Crystal  Symmetry  Theory  Remark  Calculated Eg^dir [eV]  observed
perovskite cadmium metastannate  -  HSE06@PBE  -  2.545  band gap 3.0 eV (powder)
monoclinic HfZrSe4  P21/c, #14  DFT-r2SCAN  doubtful: the gap is so narrow that the bands may be crossed or inverted  0.090  -